Simulation summary

NbRh₂Hg (I4/mmm), (001) biaxial strain, ε = -2% by r2SCAN meta-GGA → volume 15.7 Å³/atom
KTaO3 (Pm-3m), +1.8% shear strain between [001] and [110] by DFT (PBEsol) (remark: without LO-TO splitting) → highest zone-center phonon frequency 536 cm-1; vs experiment: unstrained KTaO3 (Pm-3m): highest zone-centre phonon 543 cm⁻¹ (powder, 300 K, infrared reflectivity)
Pd₂PtIn₃ (P-3m1) by DFT (PBEsol) → volume 17.3 Å³/atom
In₃Al₂AsSb₄ (R3m), (10-10) biaxial strain, ε = -2% by r2SCAN meta-GGA → volume 30.7 Å³/atom
NaCl-type HfC, [110] axis strained uniaxially by +1% by rVV10 → density of states within about 0.2 eV of the Fermi level 0.142 states/eV per atom, Drude plasma energy (mean over directions) 3.507 eV, resistivity times mean free path, ρλ (mean over directions) 27.47 10⁻¹⁶ Ω m², energy relative to the unstrained cell 1.601 meV/atom, uniaxial stress, positive in tension 4.105 GPa
Sc₃In₃YN₇ (R3m) by DFT (PBEsol) → hole mass (harmonic mean over directions) 0.434 m_e, shear modulus (Hill average) 107.1 GPa, Young's modulus (Hill average) 270.7 GPa, elastic constant C11 370.1 GPa, elastic constant C12 113.9 GPa
BeCu₂GeSeS₃ (Cm) by HSE06 hybrid DFT → formation energy -0.57 eV/atom
Sr2Si3Al (P-6m2) by DFT (PBEsol) → bulk modulus 54 GPa
Ta₂Ti₃Mn (R-3m) by HSEsol → volume 15.5 Å³/atom
ZnPb4S2Te3 (R3m) by DFT-LDA → mean electron effective mass 0.86 m_e
V₅Ru (Cmmm), (100) biaxial strain, ε = -0.75% by HSE06 hybrid DFT → volume 12.9 Å³/atom
MgZnPb₂As₄ (I-4) by HSE06 hybrid DFT (remark: doubtful: it includes the strain energy of another functional's geometry) → formation energy -0.16 eV/atom
YScV₂O₈ (I-4m2) by CAM-B3LYP (remark: doubtful: it includes the strain energy of another functional's geometry) → energy of mixing from YVO4 and ScVO4 in the I41/amd structure 16.80 meV/atom
Mg2Zn3S4Te (R3m), +1.5% biaxial strain in the (0001) plane by DFT-LDA → energy relative to the unstrained cell 3.621 meV/atom, mean in-plane stress, positive in tension 1.718 GPa
Ga3AlAsSb2P (Pm) by DFT (PBEsol) → volume 24.8 Å³/atom
TiW₂Ru₅Al₂ (P4/mmm) by r2SCAN+SOC → density of states within about 0.2 eV of the Fermi level 0.571 states/eV per atom
CaAuPdGe₂ (I-4m2) by PET-OMat-S (machine-learned potential) → bulk modulus 77 GPa
BaRhIrSn2 (I-4m2) by PBEsol+DMFT → largest lasting moment of a d shell in the paramagnet 0.044 μB, largest instantaneous moment of a d shell 1.137 μB, mass enhancement of the quasiparticles 1.045
Ta₂B (R3m) by SCAN (remark: doubtful: it includes the strain energy of another functional's geometry) → formation energy -0.25 eV/atom
SrIn2I4 (C2/m), -0.8% biaxial strain in the (010) plane by HSE06 hybrid DFT → calculated band gap 2.74 eV
Si₂CSn (Fmm2) by r2SCAN meta-GGA → lattice constant a 3.678 Å, lattice constant b 8.956 Å, lattice constant c 9.068 Å, density 4.156 g/cm³, mean distance to the nearest neighbour 1.994 Å, shortest distance from Sn to its first shell of neighbours 2.223 Å
TiMo2Ru3 (P4/mmm) by HSE06 hybrid DFT → calculated band gap 0.00 eV
Pb₄CdSTe₄ (R-3m) by HSE06 hybrid DFT → volume 31.5 Å³/atom
tetragonal zircon BiVO₄ by r2SCAN+D3(BJ)-ATM → mean electronic relative permittivity 5.353, long-wavelength refractive index (mean over directions) 2.314, birefringence (extraordinary less ordinary index) 0.319; vs experiment: BiVO4 (phase not stated): refractive index 2.45 (at 670 nm, mean index)
ZnHfN₂ (I-42d) by DFT-LDA (remark: doubtful: it includes the strain energy of another functional's geometry) → energy relative to the P3m1 structure 126.3 meV/atom
Ru₂Si (Fm-3m) by RPA@PBEsol (remark: doubtful: it includes the strain energy of another functional's geometry) → formation energy -0.02 eV/atom
Ti₂Ta₅Hf (I4/mmm) by PBEsol+DMFT → calculated band gap 0.00 eV
KTl₃Br₄ (Pm-3m) by DFT (PBEsol) → mean electron effective mass 0.29 m_e
Pd₆GeSi₂ (P-62m) by SevenNet-0 (machine-learned potential) (remark: doubtful: it relaxed to a cell whose proportions differ from the given one's by over 8%) → lowest optical phonon at the zone centre (negative if imaginary) 40.09 cm⁻¹
Na₂SrBr₄ (C2/m) by r2SCAN meta-GGA → mean electronic relative permittivity 2.690, long-wavelength refractive index (mean over directions) 1.640
ZrMgSi (P-6m2) by HSE06 hybrid DFT → elastic constant C13 68.39 GPa, elastic constant C33 112.3 GPa, elastic constant C44 66.88 GPa, Poisson's ratio (Hill average) 0.277, longitudinal speed of sound in a polycrystal 6.231 km/s, transverse speed of sound in a polycrystal 3.462 km/s
MoW₅Co₂ (P-4m2) by EAM (force field) → transverse speed of sound in a polycrystal 2.745 km/s, elastic Debye temperature 366.1 K